Simulation summary

Task: estimate the GGA-PBE result for Ta3CN2 in Amm2 (-1.5% biaxial strain in the (001) plane).
Answer: lattice constant a 2.891 Å, lattice constant b 9.094 Å, lattice constant c 5.280 Å, density 13.94 g/cm³, mean distance to the nearest neighbour 2.092 Å and shortest distance from Ta to its first shell of neighbours 2.041 Å

Task: estimate the GGA-PBEsol result for Co₄HfZrSi₄ in Cmmm, orthorhombic.
Answer: lattice constant a 5.228 Å, lattice constant b 9.556 Å, lattice constant c 5.228 Å, density 7.856 g/cm³, mean distance to the nearest neighbour 2.346 Å and shortest distance from Si to its first shell of neighbours 2.217 Å

Task: estimate the PBE+D3(BJ) result for SbB5P6 in P-62m (at 2 GPa).
Answer: lattice constant a 5.834 Å, lattice constant c 6.350 Å, density 3.209 g/cm³, mean distance to the nearest neighbour 1.905 Å and mean distance from the Sb site to its 3 nearest neighbours 2.363 Å

Task: estimate the GGA-PBEsol result for MgO in R3̄m, rhombohedral (+1% (0001) biaxial strain).
Answer: lattice constant a 2.994 Å, lattice constant c 59.15 Å, density 3.497 g/cm³, mean distance to the nearest neighbour 2.117 Å, shortest distance from O to its first shell of neighbours 2.109 Å and longest distance from O to its first shell of neighbours 2.160 Å
In experiments on unstrained MgO (periclase, Fm-3m), the density is 3.58 g/cm³ (298 K).

Q: What does rev-vdW-DF2 give for WMoP₂I₂ in P6̄m2, hexagonal?
A: The lattice constant a is 3.375 Å, the lattice constant c is 12.37 Å, the density is 8.108 g/cm³ and the mean distance to the nearest neighbour is 2.626 Å.

Task: estimate the GGA-PBEsol result for Li₂PtF₆ in P4₂/mnm, tetragonal (+3% (001) biaxial strain).
Answer: lattice constant a 4.775 Å, lattice constant c 9.017 Å, density 5.217 g/cm³, mean distance to the nearest neighbour 1.973 Å, shortest distance from Pt to its first shell of neighbours 1.952 Å and longest distance from Pt to its first shell of neighbours 1.959 Å
As measured, unstrained Li2PtF6 (Na2SnF6 type, P21/c) has a density of 5.33 g/cm³ (direct density measurement). As measured, unstrained Li2PtF6 (trirutile, P42/mnm) has a = 4.65, c = 9.14 Å.

Task: estimate the GGA-PBEsol result for β-BiPd (-1.6% (100) biaxial strain).
Answer: lattice constant a 8.974 Å, lattice constant b 7.081 Å, lattice constant c 10.42 Å, density 12.65 g/cm³, mean distance to the nearest neighbour 2.852 Å and shortest distance from Bi to its first shell of neighbours 2.811 Å
Measurements on BiPd (Cmc21) find a = 8.707, b = 7.203, c = 10.662 Å (diffraction, on the paper's own axes). Measurements on unstrained BiPd (sobolevskite, P63/mmc) find a density of 11.88 g/cm³ (X-ray density).

Q: What does r²SCAN give for AuCu₅Sn₆ in P3̄m1, trigonal (at 2 GPa)?
A: The lattice constant a is 4.149 Å, the lattice constant c is 15.23 Å, the density is 8.973 g/cm³, the mean distance to the nearest neighbour is 2.598 Å, the shortest distance from Sn to its first shell of neighbours is 2.681 Å and the longest distance from Sn to its first shell of neighbours is 2.808 Å.